{"compound": "Ag₂HgSiTe₃S", "space_group": "#8", "method": "DD-r2SCANH with spin-orbit coupling", "calculated band gap [eV]": 1.08}
{"compound": "Mn₃InC", "space_group": "#221", "method": "r²SCAN", "compression modulus [GPa]": 114}
{"compound": "Mg2Te3O8", "space_group": "C2/c", "method": "r²SCAN", "electron self-trapping energy [eV]": 1.11, "electron polaron level below the CBM [eV]": 3.04, "electron self-trapping energy at a metal or metalloid site [eV]": 1.11}
{"compound": "Mg2ZnTe3", "space_group": "Cc", "method": "HSE", "calculated band gap [eV]": 2.92}
{"compound": "Pb₅Bi₃", "space_group": "#38", "method": "r2SCAN+rVV10", "magnetic moment per atom [μB per atom]": 0.00}
{"compound": "Ba2Cu2S3", "space_group": "C2/m", "method": "HSE", "mean atomic volume [Å3/atom]": 26.2}
{"compound": "V3Cr4", "space_group": "R3m", "method": "r²SCAN", "shear modulus G [GPa]": 100, "modulus of elasticity in tension [GPa]": 238}
{"compound": "Zn₅Se₄S", "space_group": "#82", "method": "HSE", "calculated lowest direct bandgap [eV]": 2.58, "calculated band gap in the presence of spin-orbit coupling [eV]": 2.46, "experimental value": "ZnS0.2Se0.8 (P63mc): band gap 2.84 eV (nanostructure, UV-vis absorption edge)"}
{"compound": "PrVO4", "space_group": "I41/amd", "method": "r²SCAN", "shear modulus G [GPa]": 40, "modulus of elasticity in tension [GPa]": 109}
{"compound": "Ca₂CuAg", "space_group": "#38", "method": "r²SCAN", "ρ_calc [g/cm³]": 4.13, "formation energy with respect to competing phases [meV per atom]": 20, "cohesive energy per atom [eV per atom]": 2.92, "electronic DOS g(EF) [per eV per atom]": 0.56}
{"compound": "Ag₂BeSiS₄", "space_group": "#7", "method": "r²SCAN", "heat of formation [eV per atom]": -0.66}
{"compound": "Co2V2O7", "space_group": "P21/c", "method": "r2SCAN+U", "mean atomic volume [Å3/atom]": 11.7, "experimental value": "volume 11.71 Å³/atom (diffraction)"}
{"compound": "Na₁₅CuPt₈H₁₆F₆₄", "space_group": "#5", "method": "r²SCAN", "magnetic moment per atom [μB per atom]": 0.00}
{"compound": "SrSi₇P₁₀", "space_group": "#1", "method": "r²SCAN", "ρ_calc [g/cm³]": 2.69, "formation energy with respect to competing phases [meV per atom]": -5, "cohesive energy per atom [eV per atom]": 4.14}
{"compound": "sulvanite Cu3NbTe4", "space_group": "P-43m", "method": "HSE", "calculated lowest direct bandgap [eV]": 1.07, "calculated band gap in the presence of spin-orbit coupling [eV]": 0.28}
{"compound": "Na₈Li₁₆In₄₈N", "space_group": "#12", "system": "non-spin-polarized", "method": "r²SCAN", "ρ_calc [g/cm³]": 5.54, "cohesive energy per atom [eV per atom]": 2.35, "electronic DOS g(EF) [per eV per atom]": 0.29}
{"compound": "ZrPd₅Si (001)", "space_group": "#123", "method": "r²SCAN", "work function [eV]": 5.15}
{"compound": "Ca₂Au₁₅Sn₂", "space_group": "#166", "method": "r²SCAN", "mean atomic volume [Å3/atom]": 20.2}
{"compound": "SrCaSi", "space_group": "Pnma", "method": "r2SCAN+rVV10", "shear modulus G [GPa]": 26, "modulus of elasticity in tension [GPa]": 63}
{"compound": "MgAg₅", "space_group": "#189", "method": "r²SCAN", "ρ_calc [g/cm³]": 8.96, "formation energy with respect to competing phases [meV per atom]": 7, "cohesive energy per atom [eV per atom]": 2.76, "electronic DOS g(EF) [per eV per atom]": 0.27}
{"compound": "In2HfS3", "space_group": "P21/m", "method": "HSE", "calculated band gap [eV]": 0.39}
{"compound": "Ti₃SnO₈", "space_group": "#65", "method": "r²SCAN", "electronic contribution to the dielectric constant from r2SCAN": 6.09}
{"compound": "BaTbAgS₃", "space_group": "#12", "method": "r²SCAN", "ρ_calc [g/cm³]": 5.56, "formation energy with respect to competing phases [meV per atom]": 16}
{"compound": "Ta₂Rh₅Ge", "space_group": "#123", "method": "r²SCAN", "magnetic moment per atom [μB per atom]": 0.00}